Calculated properties

| crystal | space group | case | theory | calculated band gap [eV] | observed |
|---|---|---|---|---|---|
| trigonal LiAgCu | P3m1 | at the lattice parameters of PdAgCu | HSEsol+SOC | 0.0 | - |
| trigonal GaGeO3 | P-31m | - | HLE16 | 3.0 | - |
| rhombohedral BaCrF6 | R-3m | under 12 GPa pressure | LDA | 0.0 | - |
| rhombohedral MgGa2HfO6 | R3 | -1.2% axial strain in the [11-20] direction | HSE06 | 5.5 | - |
| rhombohedral ordered Ga0.5Al0.5N | R3m | - | HSE06 | 3.9 | - |
| trigonal Al2BP2As | P3m1 | - | evGW0@r2SCAN | 1.9 | - |
| cubic ordered Ba0.75Sr0.25 | Fm-3m | - | MS2 | 0.0 | - |
| orthorhombic Mn2B2Si | Cmmm | (001) in-plane biaxial strain of -2.4%, no out-of-plane cell relaxation | HSE06 | 0.0 | - |
| orthorhombic Ca2AlSi3 | Imm2 | - | HSE06 | 0.0 | - |
| trigonal GaAl5PAs5 | P3m1 | - | GW (G0W0 from r2SCAN) | 2.2 | - |
| tetragonal VTaMoRu | P4mm | - | MS0 | 0.0 | - |
| tetragonal ordered Ba0.5Sr0.5TaNSe2 | I4mm | - | HSE06 | 0.7 | - |
| SrHfN2 | P4/nmm | - | GW (G0W0 from PBE) | 2.5 | - |
| tetragonal B7N4P3 | I-4m2 | - | optB88-vdW | 1.0 | - |
| half-Heusler TiPtGe | - | uniaxial ε_[110] = +1.5%, ε⊥ = 0 | evGW@r2SCAN | 1.4 | - |
| orthorhombic YInN2 | Pmn2_1 | - | PBEsol | 1.2 | - |
| trigonal ordered PtS0.6SeTe0.4 | P3m1 | under 8 GPa pressure | HSE06+D3(BJ) | 0.0 | - |
| tetragonal ordered GaP0.5As0.25Sb0.25 | P-4m2 | at the lattice parameters of In4P2AsSb | PBEsol | 0.0 | - |
| tetragonal ordered Mg0.5Zn0.5SiP2 | I-4 | - | N12 | 1.5 | - |
| V6Mo3MnCr2 | Cmmm | - | SCAN+rVV10 | 0.0 | - |
| post-perovskite MgGeO3 | - | biaxial ε∥ = +0.5%, (100) plane | HSE06 | 4.7 | unstrained MgGeO3 (Pbca): optical gap = 5.68 eV (polycrystal, 295 K, diffuse reflectance) |
| zircon-type YAsO4 | - | - | SCAN0 | 7.1 | - |
| MnIr2 | Cmmm | - | HSE06 | 0.0 | - |
| monoclinic YAlI4 | C2/m | at the lattice parameters of YGaI4 | rVV10 | 0.5 | - |